DFT results

According to DFT-LDA, CuPbMg2O4 (Pmm2) (remark: doubtful: it includes the strain energy of another functional's geometry) has an energy of formation of -1.78 eV per atom.

According to SevenNet-0 (machine-learned potential), Au6InSb (I4/mmm) has a lowest optical phonon at the zone centre (negative if imaginary) of 11.81 cm⁻¹.

According to PET-OMat-S (machine-learned potential), Co₂Pd₃Pt₄ (C2/m, no. 12) has a volume of 14.6 Å³ per atom.

At the GW (G0W0@r2SCAN) level, BeCd₆Se₇ (R3, no. 146) shows a calculated band gap of 1.87 eV.

At the PBEsol+DMFT level, FeIr₄In₃ (P4/mmm, no. 123) ((001) plane strained biaxially by -2.4%) shows a calculated band gap of 0.00 eV.

According to DFT-LDA, RbKNaBi (P63mc) has a volume of 38.0 Å³ per atom.

According to DFT (PBEsol), Y3PdMg2 (P4/mmm) has a volume of 24.3 Å³ per atom.

At the B1WC level, C₆H₁₅Cl₃CuN₂O (Pna2₁, no. 33) (under 0.5 GPa) shows a largest spin moment on one atom of 0.627 μB.

At the Stillinger-Weber (force field) level, Hg5SeTe4 (I-4m2) (+3.6% shear strain between [001] and [110]) shows an energy relative to the unstrained cell of 2.412 meV/atom and a shear stress of 0.642 GPa.

According to PET-MAD-S 1.6 (machine-learned potential), LiAgAl₂Se₄ (I4̄2m, no. 121) has an elastic constant C44 of 21.82 GPa, a Poisson's ratio (Hill average) of 0.314, a longitudinal speed of sound in a polycrystal of 4.200 km/s, a transverse speed of sound in a polycrystal of 2.186 km/s and an elastic Debye temperature of 253.5 K.

According to LAK, SnClI (Pnma, no. 62) has a calculated smallest direct gap of 2.926 eV.

At the DFT-LDA level, SrIn₂O₄ (I4/mmm, no. 139) shows a mean electron mass of 0.22 electron masses.

At the DFT (PBEsol) level, SrCaAu₂Ga₂ (P3̄m1, no. 164) (under uniaxial strain of -2% in the [0001] direction) shows a volume of 22.1 Å³ per atom.

At the PET-OMat-S (machine-learned potential) level, AlB2-type VB₂ (P6/mmm, no. 191) ((0001) plane strained biaxially by -1.6%) shows an energy relative to the unstrained cell of 9.204 meV/atom and a mean in-plane stress, positive in tension of -11.99 GPa.

Experimentally, Ga2PAs (alloy, F-43m) has a band gap of 2.0 eV (300 K). At the GW (G0W0@PBEsol) level, CuAu-ordered Ga2PAs (P-4m2) shows a calculated band gap of 1.65 eV.

According to WC, Sc₂IrCoGa₄ (Amm2, no. 38) has a density of states within about 0.2 eV of the Fermi level of 0.692 states/eV per atom.

According to HSE06 hybrid DFT, AlSiSb (P3m1, no. 156) ((112̄0) plane strained biaxially by -1.5%) has a calculated smallest direct gap of 0.507 eV.

At the HSE06 hybrid DFT level, Sc₂OsNi (P4/mmm, no. 123) shows a volume of 16.1 Å³ per atom.

At the HSE06 hybrid DFT level, Hf₃VNi₄ (P4/mmm, no. 123) shows a net moment of 0.44 μB per atom.

According to optB86b-vdW, Nb₄Mo₃Ni₂ (P3̄m1, no. 164) (under uniaxial strain of -0.75% in the [11̄00] direction) has a calculated band gap of 0.00 eV.

At the mBEEF level, MgLa₂NbO₆ (R3̄, no. 148) (remark: doubtful: it includes the strain energy of another functional's geometry) shows an energy of formation of -3.32 eV per atom.

According to HSE06 hybrid DFT, BaLa₅O₈ (I4̄, no. 82) has an energy of formation of -3.11 eV per atom.

According to r2SCAN meta-GGA, Sc₃NiZn₂ (P3̄m1, no. 164) (under 6 GPa) has a lattice constant a of 4.533 Å, a lattice constant c of 5.572 Å, a density of 5.432 g/cm³, a mean distance to the nearest neighbour of 2.757 Å, a shortest distance from Zn to its first shell of neighbours of 2.759 Å and a longest distance from Zn to its first shell of neighbours of 3.242 Å.

According to DFT-LDA, TiSn₂S₄Se₂ (Cm, no. 8) (remark: doubtful: the gap is so narrow that the bands may be crossed or inverted) has a calculated band gap of 0.12 eV.